DFT results

Within r²SCAN, a neutral missing N atom (site 1 of 5) in Hf2Ti2NbN5 (R3m) (simulation box of 40 atoms) is found to have a density of states within about 0.4 eV of the Fermi level of 0.363 states/eV per atom.
tetragonal perovskite monostrontium ruthenate (I4/mcm) was studied in r²SCAN, where its density of states within about 0.4 eV of the Fermi level equals 0.281 states/eV per atom, its spin polarisation near the Fermi level equals -75.36 % and its largest spin moment on one atom equals 1.114 μB. Measurements on SrRuO3 (Pnma) find an ordered moment of 1.4 μB (for Ru, neutron powder diffraction).
A neutral Al antisite on the Ni site (12-fold site) in BeNi3Al2 (Cmmm) (simulation box of 24 atoms) was studied in LAK, where its density of states within about 0.4 eV of the Fermi level equals 0.393 states/eV per atom.
Within GGA-PBE, ZrCo6Ge6 (P6/mmm) is found to have a density of states within about 0.4 eV of the Fermi level of 0.763 states/eV per atom.
Within r²SCAN, TiSn3S4TeSe3 (R3m) is found to have a density of states within about 0.4 eV of the Fermi level of 0.244 states/eV per atom.
A neutral Br antisite on the Cl site (site 5 of 6) in ordered RuCl1.5Br1.5 (Pm) (simulation box of 32 atoms) was studied in PBE+D3(BJ) (remark: doubtful), where its density of states within about 0.4 eV of the Fermi level equals 0.574 states/eV per atom.
Within r²SCAN, a neutral single vacancy in metallic silver (Ag) (simulation box of 27 atoms) (remark: doubtful) is found to have a density of states within about 0.4 eV of the Fermi level of 0.316 states/eV per atom.
Within GGA-PBEsol, CaMnSi (P4/nmm) is found to have a density of states within about 0.4 eV of the Fermi level of 0.747 states/eV per atom, a spin polarisation near the Fermi level of -14.87 % and a largest spin moment on one atom of 1.935 μB. When it is measured, the ordered moment is 3.3 μB (for Mn, roughly, by neutron diffraction).
Within GGA-PBEsol, a neutral missing Se atom (next to 2 Sn and 1 Zr) in ZrSnSe4 (Imma) (simulation box of 24 atoms) is found to have a density of states within about 0.4 eV of the Fermi level of 0.248 states/eV per atom.
Within GFN1-xTB (tight binding), the neutral Ge self-interstitial in ordered Sn0.125Ge0.75Si0.125 (P3m1) (simulation box of 32 atoms) is found to have a density of states within about 0.4 eV of the Fermi level of 0.177 states/eV per atom.
Sc substituting for V in MoVS4 (P-6m2) (1 in 4) was studied in PBE+D3(BJ) (remark: doubtful: the average over energy may be far from the value at the Fermi level itself, and can even change the other way), where its density of states within about 0.4 eV of the Fermi level equals 0.359 states/eV per atom.
Within r2SCAN+D3(BJ)-ATM, Hf4CN2 (I-4m2) is found to have a density of states within about 0.4 eV of the Fermi level of 0.470 states/eV per atom.
WMoTe4 (P21/m) was studied in GGA-PBE, where its density of states within about 0.4 eV of the Fermi level equals 0.333 states/eV per atom.
Cu-site Li in a sheet of CuC2N2S2 (1/5 substitution) was studied in DFT-LDA, where its density of states within about 0.4 eV of the Fermi level equals 0.301 states/eV per atom.
Re-site In in PbRe2O6 (R-3m) (1/6 substitution) was studied in GGA-PBE, where its density of states within about 0.4 eV of the Fermi level equals 0.336 states/eV per atom.
A neutral Ti-on-W antisite in Ti3WC2 (Ima2) (24-atom cell) was studied in r2SCAN+SOC, where its density of states within about 0.4 eV of the Fermi level equals 0.594 states/eV per atom.
Se-site Bi (site 3 of 5) in ordered PtSe1.25Te0.75 (P3m1) (dopant: Bi, 20%) was studied in DFT-LDA, where its density of states within about 0.4 eV of the Fermi level equals 0.355 states/eV per atom.
ordered NiGe0.25Si0.75 (Amm2) was studied in r²SCAN, where its density of states within about 0.4 eV of the Fermi level equals 0.289 states/eV per atom.
A neutral Te-on-Se antisite (site 1 of 3) in Nb2Se3Te (P3m1) (under +1% of biaxial strain in the (0001) plane, 24-atom cell) was studied in optB88-vdW, where its density of states within about 0.4 eV of the Fermi level equals 0.672 states/eV per atom.
Within GGA-PBE, Ir-site Ga in TiIrO4 (Cmmm) (1/4 substitution) is found to have a density of states within about 0.4 eV of the Fermi level of 0.348 states/eV per atom.
B-site O in AlB2-type zirconium boride (1/16 substitution) was studied in optB88-vdW, where its density of states within about 0.4 eV of the Fermi level equals 0.176 states/eV per atom.
A neutral C antisite on the Ge site (site 2 of 2) in Si3CGe2 (P3m1) (simulation box of 24 atoms) was studied in r²SCAN, where its density of states within about 0.4 eV of the Fermi level equals 0.108 states/eV per atom.
Within GGA-PBEsol, Lu-site Ti in Lu2CoAl8 (Cmmm) (1/6 substitution) is found to have a density of states within about 0.4 eV of the Fermi level of 0.327 states/eV per atom.
S-site As (next to 3 Ta) in WTaS4 (P-6m2) (1/16 substitution) was studied in rev-vdW-DF2, where its density of states within about 0.4 eV of the Fermi level equals 0.368 states/eV per atom.
Within DFT-LDA, a substitutional Mg impurity in hexagonal close-packed aluminium (1/48 substitution) is found to have a density of states within about 0.4 eV of the Fermi level of 0.399 states/eV per atom.
Within TPSS, neutral interstitial O in Si2CGe (R3m) (simulation box of 28 atoms) is found to have a density of states within about 0.4 eV of the Fermi level of 0.104 states/eV per atom.
Se-site As in WNbS2Se2 (P-6m2) (dopant: As, 12.5%) was studied in PBE+D3(BJ), where its density of states within about 0.4 eV of the Fermi level equals 0.425 states/eV per atom.
Nb-site Ta in TiNbN2 (I41/amd) (dopant: Ta, 10%) was studied in GGA-PBEsol (remark: doubtful: the cells may differ in a second way, such as a distortion that only some of them made, so their differences needn't come from the stated change), where its density of states within about 0.4 eV of the Fermi level equals 0.435 states/eV per atom.
Within GGA-PBE, Pd6SiGe2 (P-6) is found to have a density of states within about 0.4 eV of the Fermi level of 0.226 states/eV per atom.
Within AM05, Ir-site Ag (site 2 of 2) in VIr3 (I4/mmm) (1/24 substitution) is found to have a density of states within about 0.4 eV of the Fermi level of 0.789 states/eV per atom.
Within GGA-PBE, AlAg (P4/mmm) is found to have a density of states within about 0.4 eV of the Fermi level of 0.368 states/eV per atom and an energy of mixing from Al and Ag in the Fm-3m structure of -8.429 meV/atom.
A neutral Sb antisite on the Au site (next to 5 In and 3 Sb) in Au2In3Sb (R3m) (biaxially strained by +2% in the (0001) plane (ordered-cell indices), supercell of 24 atoms) was studied in optB88-vdW (remark: doubtful), where its density of states within about 0.4 eV of the Fermi level equals 0.404 states/eV per atom.